compound  symmetry  system  theory  V/N [Å³/atom]  expt.
defect chalcopyrite HgGa2Se4  I-4  -  r2SCAN  26.2  -
Sn2Cu5Ag  No. 6  +2.4% axial strain in the [001] direction  PBE  15.6  -
In3AsSb2  No. 8  Imm2 ordering  PBE  34.1  -
ordered Mg0.5Zn0.5  No. 166  -  PBEsol  17.3  -
Bi3InSc2  No. 187  -  PET-OMat-S (machine-learned potential)  30.1  -
h-BN  P63/mmc  +0.8% uniaxial strain along [11-20]  rev-vdW-DF2  9.0  unstrained BN (P63/mmc): volume 9.04 Å³/atom (diffraction)
3C-SiC  F-43m  -  PBE+D4  10.3  volume 10.35 Å³/atom (diffraction)
VMoW2S8  No. 25  +2% axial strain in the [001] direction  PBE+D3(BJ)  17.3  -
Al2Ru  No. 139  at 12 gigapascals  r2SCAN  13.0  -
Al3NbHfC4  No. 187  -  PBEsol  11.3  -
cubic strontium titanium oxide  -  +1% (001) biaxial strain  PBE  12.4  unstrained SrTiO3 (Pm-3m): volume 11.91 Å³/atom (diffraction)
Ce  Fm-3m  started as C2/m  PBEsol  24.1  Ce (P63/mmc): volume 34.38 Å³/atom (diffraction)
Nb2CN  No. 123  -  PET-OMat-S (machine-learned potential)  11.3  -
ThSi (thorium monosilicide)  No. 194  +1.5% axial strain in the [0001] direction  PBEsol  32.9  unstrained ThSi (Pnma): volume 24.08 Å³/atom (diffraction)
Cs2TiCl6 (cesium titanium(IV) chloride)  No. 225  -  MACE-MPA-0 (machine-learned potential)  33.1  volume 29.64 Å³/atom (diffraction)
SnGe4SSe4  C2/m  +0.5% biaxial strain in the (001) plane  PBEsol  22.0  -
CsCl-type SiRu  No. 221  -  r2SCAN  12.4  -
WTeReSe9  No. 156  -  PET-OMAD-S (machine-learned potential)  25.6  -
Ag (elemental silver)  No. 225  -  rSCAN  17.3  volume 17.06 Å³/atom (diffraction)
ordered Sn0.375Si0.125Ge0.5  No. 215  -  PBEsol  26.6  -
TiSi2O6  No. 5  -  PET-MAD-S 1.6 (machine-learned potential)  14.4  -
HfC (hafnium monocarbide)  No. 186  -  PET-OMAD-S (machine-learned potential)  15.6  -
InBiS3  No. 161  -  PET-OMAD-S (machine-learned potential)  24.4  -
ordered GaP0.25As0.5Sb0.25  No. 160  -  LDA  22.9  -